Calculated properties

- zinc-blende ZnS, ε_[111] = +1%, uniaxial: AM05 atomic volume 19.3 Å³/atom; vs experimental value: unstrained ZnS (F-43m): volume 19.84 Å³/atom (diffraction)
- HfPt2Sn intermetallic (Fm-3m): DFT (PBEsol) atomic volume 17.7 Å³/atom